We ran r²SCAN on Ir4Rh (I4/m) and found that its magnetic moment is 0.00 μB/atom.

We ran HSE on K2ZrO3 (Pnma) and found that its computed least direct gap is 5.38 eV.

We ran HSE on MoLi2Br6 (R-3) and found that its computed band gap is 0.95 eV.

When In2CsBr3 (Cmcm) is calculated with HSE, the computed least direct gap is 2.56 eV.

When the 1T-chromium ditelluride (0001) surface (P-3m1) is calculated with r2SCAN+rVV10, the surface energy is 0.27 J/m2.

When Nd3AgSiS7 (P63) is calculated with HSE, the volume is 22.0 Å³/atom.

When Zn7Ir2Ba3 (I4/mmm) is calculated with r²SCAN, the shear modulus is 18 GPa and the Young's modulus is 47 GPa.

When NiAs-type PtSb (P63/mmc) is calculated with r²SCAN, the bulk modulus is 138 GPa.

We ran r2SCAN+rVV10 on GdLaN2 (R-3m) (remark: the magnetic order is undecided) and found that its largest atomic moment is 6.93 μB, its magnetisation is 1.21 T and its lead of parallel spins over the best other order is 1 meV per magnetic atom.

When ordered BeSiSb1.875P0.125 (C2) is calculated with HSEsol, the formation energy is 0.00 eV/atom.

We ran GGA-PBEsol on zinc-blende indium phosphide (F-43m) and found that its volume is 25.4 Å³/atom. Measurements on it find a volume of 25.41 Å³/atom (diffraction).

When Mn4N3 (P4/mmm) is calculated with r²SCAN, the shear modulus is 95 GPa and the Young's modulus is 236 GPa.

When Cu2Y3CsTe6 (C2/m) is calculated with HSE, the formation energy is -1.31 eV/atom.

We ran r2SCAN+U on CuLuO3 (Pnma) and found that its bulk modulus is 152 GPa.

We ran r²SCAN on the Ho2PSe (010) surface (Pmmn) and found that its work function is 2.80 eV.

We ran HSE on BiSb3Te3S3 (Cm) and found that its computed least direct gap is 0.55 eV and its computed band gap with spin-orbit coupling is 0.26 eV.